Stillinger-Weber (force field) run on ordered Hg0.25Zn0.75Te (R3m, no. 160) finished: V/N = 29.6 Å³ per atom
DFT-PBEsol run on AuSnAs (R3m, no. 160) (remark: doubtful) finished: ε(0) = 15.1
Stillinger-Weber (force field) run on Cd3Hg3Se2Te3S (Cm, no. 8) finished: polycrystalline transverse sound velocity = 1.728 km/s, Debye temperature (elastic) = 184.9 K
r²SCAN+D3(BJ) run on Zr2SnSSe5 (P3m1, no. 156) finished: density ρ = 5.305 g/cm3, mean distance to the closest neighbouring atom = 2.667 angstrom, cell length a = 3.778 angstrom, lattice constant c = 18.43 angstrom, average Zr-site bond length (6 nearest neighbors) = 2.663 angstrom
MS2 run on SnSi5 (I-4m2) finished: calculated smallest direct gap = 0.742 eV
DFT (r2SCAN) run on SnGeTe2 (P4/mmm) finished: V/N = 29.5 Å³ per atom
DFT (r2SCAN) run on CaMgTl2Br6 (R-3, no. 148) finished: mean clamped-ion dielectric constant = 3.658, long-wavelength refractive index n∞ averaged over polarisation directions = 1.913, birefringence n∥ − n⊥ relative to the optic axis = -0.043
r²SCAN0 run on α-GeTe (R3m), -0.8% biaxial strain in the (10-10) plane finished: calculated energy gap = 1.29 eV [experiment: unstrained GeTe (distorted rock salt, R3m): band gap = 0.6 eV]